Crystal; Space group; System; Method; Result; lab value
tetragonal Y2BiO2; I4/mmm, No. 139; -; DFT (PBE); "lattice parameter a 3.888 Å; lattice parameter c 13.58 Å"; a = 3.872, c = 13.235 Å (ThCr2Si2 type, polycrystal, nominal O content x = 1.4, reductive, powder XRD Rietveld)
rhombohedral HfZr3CN3; R3m, No. 160; -; DFT (PBEsol); "lattice parameter a 3.232 Å; lattice parameter c 31.68 Å"; -
beta-Ge3N4; P6_3/m, No. 176; S incorporated on the N sublattice (S_{N}) (site 2 of 2), 1-in-16 replacement; DFT (PBEsol); "lattice parameter a 8.219 Å; lattice parameter c 3.128 Å; average of the 3 shortest interatomic distances from the doping site 2.251 Å; atomic volume change ΔΩ/Ω_0 5.544 %"; -
tetragonal CaMnF4; I4/mcm, No. 140; -; DFT (PBE); "lattice parameter a 5.460 Å; lattice parameter c 10.81 Å"; -
MnNiSeTe; P3m1; P substituting for Te, 25% P; DFT (PBE); "lattice parameter a 3.799 Å; lattice parameter c 5.705 Å; average of the 6 shortest interatomic distances from the doping site 2.302 Å; atomic volume change ΔΩ/Ω_0 -5.297 %"; -
hexagonal HfTaN2; P-6m2, No. 187; -; DFT (PBE); "lattice parameter a 3.043 Å; lattice parameter c 5.573 Å"; -
monoclinic ordered Ge0.5Si2.5N4; Pm, No. 6; C incorporated on the N sublattice (C_{N}) (site 7 of 8), 1-in-16 replacement; DFT (PBEsol); "lattice parameter a 7.737 Å; unit-cell parameter b 2.957 Å; lattice parameter c 7.723 Å; average of the 3 shortest interatomic distances from the doping site 1.809 Å; atomic volume change ΔΩ/Ω_0 1.330 %"; -
demicheleite-(I) (BiSI); Pnma, No. 62; -; r²SCAN+D3(BJ); "lattice parameter a 8.592 Å; unit-cell parameter b 4.174 Å; lattice parameter c 10.41 Å"; a = 8.46, b = 4.14, c = 10.15 Å (diffraction, on the paper's own axes)
trigonal Ge2SbAsTe5; P3m1, No. 156; -; rev-vdW-DF2; "lattice parameter a 4.212 Å; lattice parameter c 16.90 Å"; -
rhombohedral ScIn2GaO6; R3, No. 146; Mo incorporated on the In sublattice (Mo_{In}) (site 2 of 2), 1-in-8 replacement; DFT (PBE); "lattice parameter a 5.378 Å; lattice parameter c 14.40 Å; average of the 6 shortest interatomic distances from the doping site 2.137 Å; atomic volume change ΔΩ/Ω_0 -0.324 %"; -
trigonal MnCoO2; P-3m1, No. 164; -; DFT (PBEsol); "lattice parameter a 2.769 Å; lattice parameter c 5.245 Å; density ρ 6.956 g/cc; mean nearest-neighbor separation 2.022 Å; average nearest-neighbor distance around O (CN = 6) 2.071 Å"; -
Hf2ZrSn3N8; P1; -; DFT (PBEsol); "lattice parameter a 6.507 Å; unit-cell parameter b 6.507 Å; lattice parameter c 6.507 Å"; -
monoclinic HfTa2C3; P2/m, No. 10; Si incorporated on the C sublattice (Si_{C}) (site 2 of 4), x_Si = 8.33%; DFT (r2SCAN); "lattice parameter a 5.603 Å; unit-cell parameter b 3.240 Å; lattice parameter c 7.925 Å; average of the 6 shortest interatomic distances from the doping site 2.434 Å; atomic volume change ΔΩ/Ω_0 4.130 %"; -
SiSn; P63mc; -; DFT (PBEsol); "lattice parameter a 4.223 Å; lattice parameter c 6.962 Å; density ρ 4.533 g/cc; mean nearest-neighbor separation 2.591 Å; average nearest-neighbor distance around Sn (CN = 4) 2.594 Å"; -
tetragonal BaZrO3; I4/mcm, No. 140; -; DFT (PBE); "lattice parameter a 5.990 Å; lattice parameter c 8.474 Å"; -
cubic NbNiSi; F-43m, No. 216; -; DFT (PBEsol); "lattice parameter a 5.614 Å; density ρ 6.744 g/cc; mean nearest-neighbor separation 2.431 Å; shortest interatomic contact 2.431 Å"; -
4Hc-TaSe2; P63mc; -; PBE+D3(BJ); "lattice parameter a 3.427 Å; lattice parameter c 24.79 Å"; a = 3.436, c = 25.532 Å (4Hc)
monoclinic ScSbTe3; P2/m, No. 10; -; PBE+D3(BJ); "lattice parameter a 7.258 Å; unit-cell parameter b 4.137 Å; lattice parameter c 10.38 Å; density ρ 6.037 g/cc; mean nearest-neighbor separation 2.913 Å; conventional-cell β 104.0 deg"; -
orthorhombic ordered Zr0.5Ti0.5Si2; Amm2, No. 38; Al incorporated on the Si sublattice (Al_{Si}) (site 4 of 4), 1-in-20 replacement; DFT (PBEsol); "lattice parameter a 3.612 Å; unit-cell parameter b 3.609 Å; lattice parameter c 13.99 Å; average of the 10 shortest interatomic distances from the doping site 2.744 Å; atomic volume change ΔΩ/Ω_0 0.449 %"; -
NaLuS2; R-3m; As substituting for S, 1 in 14; DFT (r2SCAN); "lattice parameter a 3.921 Å; lattice parameter c 19.69 Å; average of the 6 shortest interatomic distances from the doping site 2.877 Å; atomic volume change ΔΩ/Ω_0 1.245 %"; -
A15 Ta3Sn; -; -; DFT (PBE); lattice parameter a 5.321 Å; a = 5.276 Å (A15)
trigonal In4Ga12Te4SbSe11; P3m1, No. 156; -; PBE+D3(BJ); "lattice parameter a 7.912 Å; lattice parameter c 15.91 Å"; -
hexagonal In2GaN3; P6_3mc, No. 186; O incorporated on the N sublattice (O_{N}) (next to 1 Ga and 3 In), 1-in-18 replacement; DFT (PBEsol); "lattice parameter a 3.418 Å; lattice parameter c 16.82 Å; average of the 4 shortest interatomic distances from the doping site 2.139 Å; atomic volume change ΔΩ/Ω_0 0.514 %"; -
orthorhombic Ti2VMoN2; Imm2, No. 44; -; DFT (r2SCAN); "lattice parameter a 4.031 Å; unit-cell parameter b 4.253 Å; lattice parameter c 8.345 Å; density ρ 6.282 g/cc; mean nearest-neighbor separation 2.009 Å; shortest interatomic contact 1.941 Å"; -
monoclinic ordered In0.75Ga0.25P0.25As0.75; Pm, No. 6; -; DFT (PBEsol); "lattice parameter a 5.934 Å; unit-cell parameter b 4.190 Å; lattice parameter c 16.78 Å; density ρ 5.334 g/cc; mean nearest-neighbor separation 2.516 Å; conventional-cell β 90.06 deg"; -
WTiSi2; P-6m2; Ga substituting for Si, 12.5% Ga; DFT (r2SCAN); "lattice parameter a 2.953 Å; lattice parameter c 7.904 Å; average of the 12 shortest interatomic distances from the doping site 2.824 Å; atomic volume change ΔΩ/Ω_0 0.618 %"; -
half-Heusler LuNiSb; F-43m, No. 216; -; DFT (r2SCAN); lattice parameter a 6.233 Å; a = 6.219 Å (diffraction)
tetragonal CoPd2Ni; P4/mmm, No. 123; Cu incorporated on the Co sublattice (Cu_{Co}), x_Cu = 25%; DFT (PBE); "lattice parameter a 3.839 Å; lattice parameter c 3.628 Å; average of the 12 shortest interatomic distances from the doping site 2.683 Å; atomic volume change ΔΩ/Ω_0 0.337 %"; -
monoclinic As2Te3; C2/m, No. 12; I incorporated on the Te sublattice (I_{Te}) (site 2 of 3), 1-in-18 replacement; PBE+D3(BJ); "lattice parameter a 14.12 Å; unit-cell parameter b 3.992 Å; lattice parameter c 9.852 Å; average of the 5 shortest interatomic distances from the doping site 3.159 Å; atomic volume change ΔΩ/Ω_0 0.610 %"; -
SnGe2Si5; Amm2; -; DFT (PBEsol); "lattice parameter a 3.966 Å; unit-cell parameter b 7.984 Å; lattice parameter c 11.28 Å; density ρ 3.759 g/cc; mean nearest-neighbor separation 2.407 Å; average nearest-neighbor distance around Ge (CN = 4) 2.461 Å"; -
rhombohedral ordered Sn1.5Ge1.5N4; R-3m, No. 166; Al incorporated on the Ge sublattice (Al_{Ge}) (4-fold site), 1-in-6 replacement; DFT (PBEsol); "lattice parameter a 6.118 Å; lattice parameter c 15.01 Å; average of the 4 shortest interatomic distances from the doping site 1.944 Å; atomic volume change ΔΩ/Ω_0 0.216 %"; -
CsKCl2; Cmcm; -; DFT (r2SCAN); "lattice parameter a 4.335 Å; unit-cell parameter b 21.82 Å; lattice parameter c 6.062 Å; density ρ 2.814 g/cc; mean nearest-neighbor separation 3.155 Å; average nearest-neighbor distance around Cs (CN = 8) 3.654 Å"; -